First-principles data

* Fe3Si (P4/mmm, No. 123): PBEsol mean density of states in a window of roughly ±0.4 eV centred on EF 0.843 states/eV per atom, DOS spin polarization near EF 18.68 %, largest on-site spin moment 2.313 Bohr magnetons [experimental value: Fe3Si (Fm-3m): ordered moment 1.2 μB (for Fe)]
* ordered Ta0.5Nb0.5W3 (Pmmm, No. 47): PBEsol mean density of states in a window of roughly ±0.4 eV centred on EF 0.438 states/eV per atom
* MgCo2Sn (P4/mmm), Sb substituting for Sn, 1 in 8: r2SCAN mean density of states in a window of roughly ±0.4 eV centred on EF 0.563 states/eV per atom
* D022 VAl3 (I4/mmm, No. 139): WC mean density of states in a window of roughly ±0.4 eV centred on EF 0.302 states/eV per atom
* Y9In3O2 (P-3m1, No. 164), neutral yttrium-site vacancy (V_Y) (14-fold site), 28-atom cell: r2SCAN mean density of states in a window of roughly ±0.4 eV centred on EF 0.775 states/eV per atom
* Hf2Ge (I4/mcm), W substituting for Ge, 1 in 8: PBEsol mean density of states in a window of roughly ±0.4 eV centred on EF 0.664 states/eV per atom
* MgRh2Zn3Si2 (P3m1), As substituting for Si (site 1 of 2), 1 in 8: PBEsol mean density of states in a window of roughly ±0.4 eV centred on EF 0.197 states/eV per atom
* Ti2Ni-type Hf2Rh, scandium replacing hafnium (Sc_Hf) (6-fold site), 1 in 16: r2SCAN+SOC mean density of states in a window of roughly ±0.4 eV centred on EF 0.831 states/eV per atom
* NbPt12Al3 (P4/mmm), neutral Pt vacancy (site 4 of 5), 32-atom cell: PBEsol mean density of states in a window of roughly ±0.4 eV centred on EF 0.445 states/eV per atom
* CuO (P4_2/mmc, No. 131), germanium replacing oxygen (Ge_O), 5% Ge: PBEsol mean density of states in a window of roughly ±0.4 eV centred on EF 0.510 states/eV per atom
* NiAs-type SnCu (P6_3/mmc, No. 194): HSE06 mean density of states in a window of roughly ±0.4 eV centred on EF 0.292 states/eV per atom
* MgHfNi4 (F-43m), neutral Hf-on-Mg antisite, 24-atom cell: HSE06 mean density of states in a window of roughly ±0.4 eV centred on EF 0.507 states/eV per atom